Formula, Space group, System, Method, Remark, Result, lab value
HfN₂Nb, "P6₃/mmc, no. 194", -, GGA-PBEsol, -, bulk modulus B 305 GPa, -
Ag₂GaSnSr, "Imm2, no. 44", -, HSE06, -, minimum optical phonon frequency ω_min at the Γ point (imaginary modes negative) 55.35 cm^-1, -
BaMg3La2, P4/mmm, "-4.5% uniaxial strain along [110], other dimensions held", r2SCAN+D3(BJ)-ATM+SOC, -, DOS near EF (about ±0.2 eV) 0.870 states/eV per atom; strain-induced change in total energy 14.05 meV per atom; tension-positive uniaxial stress -3.039 GPa, -
OPScSr, "Pmc2₁, no. 26", -, r²SCAN, -, electron effective mass m* 1.00 m_0, -
CoPtSi, "F-43m, no. 216", cell parameters taken from PtPdSi, HSEsol, -, calculated electronic band gap 0.00 eV, -
ordered PbSe₁.₅S₀.₅, "R-3m, no. 166", -, PET-OMat-S (machine-learned potential), -, "G_VRH 12.58 GPa; isotropic Young's modulus in the Voigt–Reuss–Hill (VRH) scheme 32.40 GPa; Γ-point frequency of the computational cell's topmost phonon branch 229.2 cm^-1; energy of mixing ΔE_mix (reference states: PbS₂ and PbSe₂, both in space group Fd-3m) 0.981 meV per atom; Poisson's ratio νH in the Hill approximation 0.288; longitudinal sound velocity vl (polycrystalline) 2.554 km/s", -
Sr4Y3Sc5O16, Pm, -, AM05, doubtful: it includes the strain energy of another functional's geometry, "energy of mixing ΔE_mix (reference states: SrY₂O₄ and SrSc₂O₄, both in space group Pnma) 17.03 meV per atom", -
TaP (tantalum phosphide), "I4₁md, no. 109", "+1.6% biaxial strain in (001), no Poisson relaxation", LDA, -, minimum optical phonon frequency ω_min at the Γ point (imaginary modes negative) 139.7 cm^-1, -
BiNa₂Se₄Y, "P2/m, no. 10", -, r2SCAN+D3(BJ)-ATM, -, calculated electronic band gap 2.06 eV, -
ordered ZnS₀.₂Se₀.₈, "R3m, no. 160", -, BLYP+U, -, atomic volume 23.8 Å3/atom, -
GaAlB2N4, Amm2, +1.6% biaxial strain in the (001) plane, HSE06, -, calculated minimum vertical band gap 4.354 eV, -
ordered Mg₀.₄Hg₀.₂Zn₀.₄Se, "I-4m2, no. 119", P = 0.5 GPa, r²SCAN, -, static k value 10.6, -
ZrNi5, Cmmm, -, vdW-DF3-opt2, -, DOS near EF (about ±0.2 eV) 0.994 states/eV per atom, -
B₂OPbS₅Zr, "P1, no. 1", -, r²SCAN, doubtful, orientationally averaged effective hole mass (harmonic average) 0.912 m_0, -
AlAs₂In₃NP, "Amm2, no. 38", -, r²SCAN, -, average distance from In to the nearest atom 2.348 angstrom, -
ordered Ca₂IrIn₀.₅Ga₀.₅N, "I4/mmm, no. 139", -, HSE06, -, atomic volume 19.5 Å3/atom, -
Se₆SiSn₂, "R-3, no. 148", -, LDA, without LO-TO splitting, ω_max(Γ) 361 cm^-1, -
CsRbTe, "P4₂/mmc, no. 131", -, GGA-PBEsol, without LO-TO splitting, ω_max(Γ) 85 cm^-1, -
CrHf₂N₃, "Immm, no. 71", (001) plane strained biaxially by +1.5%, MACE-MPA-0 (machine-learned potential), -, strain-induced change in total energy 5.557 meV per atom; mean in-plane stress (negative in compression) 5.451 GPa, -
Fe2PbO4, Fd-3m, -, HSE06, not the ground state, minimum optical phonon frequency ω_min at the Γ point (imaginary modes negative) 96.93 cm^-1, -
orthorhombic lanthanum scandate, -, (001) plane strained biaxially by +1.6%, r²SCAN, -, unit cell dimension a 5.888 angstrom; unit-cell edge length b 8.226 angstrom; c lattice constant 5.604 angstrom; crystal density 5.673 g/cm³; mean distance to the closest neighbouring atom 2.165 angstrom; minimum distance from Sc to its nearest neighbors 2.101 angstrom, "LaScO3 (Pnma): a = 5.794, b = 8.095, c = 5.678 Å (295 K, on the paper's own axes); unstrained LaScO3 (perovskite, Pnma): density = 5.786 g/cm³ (from unit-cell volume)"
AsCaNZn, "P4/nmm, no. 129", -, r²SCAN, -, DOS near EF (about ±0.2 eV) 0.148 states/eV per atom, -
ordered Ba₀.₅Sr₀.₅MnSnSb, "Amm2, no. 38", -, GGA-PBEsol, -, magnetic moment per atom 0.70 μB per atom, -
BMgN₂Na, "I-4m2, no. 119", -0.75% uniaxial deformation along [001], ωB97X, -, calculated electronic band gap 7.34 eV, -
HfPtRuSb₂Ti, "Cc, no. 9", -, LDA, doubtful: it includes the strain energy of another functional's geometry, formation energy from the elements -0.79 eV atom⁻¹, -
TaNi5, F-43m, -, PBEsol+DMFT, -, max. long-lived d moment (PM state) 0.146 μ_B; instantaneous d-shell moment (maximum over sites) 1.032 μ_B; mass enhancement factor 1.518, -
CaCl₂ (calcium chloride), "Fm-3m, no. 225", -, HSE06, -, calculated electronic band gap 6.27 eV, "CaCl2 (Pnnm): band gap = 10.5 eV (single crystal, XPS and quantum yield)"
Cs2PdPt2Se4, Fmmm, -, r²SCAN, doubtful, static k value 9.5, -
Mo₂Nb₂RhTa, "I4mm, no. 107", -, HSE06, -, DOS near EF (about ±0.4 eV) 0.470 states/eV per atom; G_VRH 69.56 GPa; isotropic Young's modulus in the Voigt–Reuss–Hill (VRH) scheme 190.2 GPa; Γ-point frequency of the computational cell's topmost phonon branch 279.6 cm^-1; Poisson's ratio νH in the Hill approximation 0.367; longitudinal sound velocity vl (polycrystalline) 5.435 km/s, -
ZrTiAs, I4/mmm, -, r2SCAN+SOC, -, calculated electronic band gap 0.00 eV, -
B₄Ni₅RhSc₂, "Cmmm, no. 65", -, optB88-vdW, -, formation energy from the elements -0.51 eV atom⁻¹, -
Nb2Ta2GeSi, P4mm, -, LDA, -, DOS near EF (about ±0.2 eV) 0.518 states/eV per atom, -